Simulation summary

## Mg3GeO5 (R-3m), no spin
r2SCAN+U results
ΔE_f: -2.7 eV per atom

## Rh2PdPtIn2Sb2 (P2/m)
r2SCAN+rVV10 results
ΔE_f: -0.5 eV per atom

## ZnBe2Te3 (C2)
r2SCAN+rVV10 results
ΔE_f: -0.5 eV per atom

## Nb3TcO10 (I4/mmm)
DFT-r2SCAN results
ΔE_f: -2.5 eV per atom

## CoScVS4 (C2/m)
r2SCAN+rVV10 results
ΔE_f: -1.3 eV per atom

## zinc indium telluride ZnInTe (P-3m1)
r2SCAN+rVV10 results
ΔE_f: 0.0 eV per atom

## nickel gallium antimonide Ni3Ga2Sb4 (P2_1/c)
r2SCAN+rVV10 results
ΔE_f: -0.2 eV per atom

## CsNdHgPo3 (Cmcm)
r2SCAN+rVV10 results
ΔE_f: -1.0 eV per atom

## nickel tin oxide Ni3SnO5 (Pm)
r2SCAN+U+rVV10 results
ΔE_f: -1.4 eV per atom

## lithium manganese dioxide (I4_1/a)
r2SCAN+U results
ΔE_f: -2.1 eV per atom
measured: LiMnO2 (Pmmn): formation enthalpy -839.4 kJ/mol, or -2.175 eV/atom (powder, 300 K)

## lithium zinc fluoride Li2ZnF4 (Fd-3m)
r2SCAN+U results
ΔE_f: -2.9 eV per atom

## sodium copper telluride NaCuTe (F-43m)
r2SCAN+rVV10 results
ΔE_f: -0.5 eV per atom

## intermetallic W2Mo2Mn (P4/nmm)
DFT-r2SCAN results
ΔE_f: 0.1 eV per atom

## indium tin oxide In2SnO4 (P-3)
r2SCAN+rVV10 results
ΔE_f: -1.7 eV per atom

## Ba2Sr6Ti5Re3O24 (C2/m)
r2SCAN+U results
ΔE_f: -3.0 eV per atom

## MnCoAsF (P4mm)
r2SCAN+rVV10 results
ΔE_f: -1.2 eV per atom